First-principles data

γ-Ni2O4Si / TM / largest local spin magnetic moment μ_spin 0.000 μ_B [observed: Ni2O4Si (Pnma): ordered moment = 2.03 μB (for Ni, 2 K, neutron powder diffraction)]
NiS3SnTi, As incorporated on the Sn sublattice (AsSn) in a sheet, 1 in 6 / DFT-LDA (remark: doubtful) / workfunction 4.72 eV
trigonal S2SeY3 (space group P-3m1), Hf incorporated on the Y sublattice (HfY) (next to 6 S), 1 in 12 / r2SCAN+SOC / density of states N(E) averaged over approximately EF ± 0.4 eV 0.478 states/eV per atom
Pt3Ag (space group P-6m2), neutral Pt vacancy (next to 3 Ag and 9 Pt), 36-atom cell / HSE06 hybrid DFT / density of states N(E) averaged over approximately EF ± 0.4 eV 0.708 states/eV per atom
monoclinic C3CoN2PSr3 (space group Pm) / evGW0@PBEsol / computed E_gap 1.60 eV
tetragonal Ag5Ca4Mg (space group P4/mmm), Hf incorporated on the Ca sublattice (HfCa) (8-fold site), 1 in 16 / vdW-DF-C09 / density of states N(E) averaged over approximately EF ± 0.4 eV 0.591 states/eV per atom
monoclinic Cl6LaRb3(010) surface (space group C2/m), 16.0 Å film / HSE06 hybrid DFT / EA 1.76 eV
trigonal SeTe7TiZr3 (space group P3m1), I incorporated on the Te sublattice (ITe) (site 6 of 7), 1 in 21 / HSE12s / density of states N(E) averaged over approximately EF ± 0.4 eV 0.293 states/eV per atom
Mg4ZnS3Se2 (space group Cm) / r2SCAN meta-GGA (remark: doubtful) / orientationally averaged effective hole mass (harmonic average) 0.679 mₑ
Ba2RuInO6 (space group Fm-3m), Cd substituting for In, 1 in 4 / GGA-PBEsol (remark: not the ground state) / net spin magnetisation per cell 11 μ_B / largest local spin magnetic moment μ_spin 1.596 μ_B
orthorhombic Cl3CsPb (space group Pnma), neutral interstitial Kr (Kr_i), 40-atom cell / DD-r2SCANH / computed largest eigenvalue gap in the neighborhood of the Fermi level 4.622 eV / computed electronic gap between occupied and empty levels 4.622 eV
monoclinic Al6CuNi3Pt2 (space group Cm), Au incorporated on the Pt sublattice (AuPt) (next to 8 Al, 1 Cu, 4 Ni and 1 Pt), 1 in 6 / HSE06 hybrid DFT / density of states N(E) averaged over approximately EF ± 0.4 eV 0.208 states/eV per atom